[vdW-DF3-opt2] GaAl₂N₃ (No. 119), +1.6% uniaxial strain along [100]: theoretical band gap = 3.13 eV; vs experiment: GaAl2N3 (alloy, P63mc): band gap 4.87 eV (film, optical transmittance and reflectance)
[B3PW91] tetragonal LiInO₂: theoretical band gap = 3.65 eV; vs experiment: band gap 4.0 eV (tetragonal, powder, UV-vis diffuse reflectance)
[HSE06 hybrid DFT] Ag2Ga2S3Te (C2): theoretical band gap = 1.92 eV
[DFT (PBEsol)] ZnSc2SnN4 (I-4), on the lattice of ZnAl2SnN4: theoretical band gap = 2.53 eV
[r2SCANh] In₂GaP₃ (No. 119), at 8 GPa: theoretical band gap = 2.21 eV
[AM05] TaZrC₂ (No. 59): theoretical band gap = 0.00 eV
[CAM-B3LYP] AlGa3P2Sb2 (C2), -3% biaxial strain in the (100) plane, other dimensions held: theoretical band gap = 4.19 eV
[RS-DDH] Ba₂TlIO₆ (No. 148): theoretical band gap = 3.71 eV
[r2SCAN meta-GGA] MoZnInF₆ (No. 149): theoretical band gap = 2.60 eV
[HSE06 hybrid DFT] WC-type HfS (P-6m2): theoretical band gap = 0.00 eV
[HSE06 hybrid DFT] Ti₆Mn₃TlCd₂ (No. 65): theoretical band gap = 0.00 eV
[HSE06 hybrid DFT] GeSn₂Se₂Te (No. 156): theoretical band gap = 0.58 eV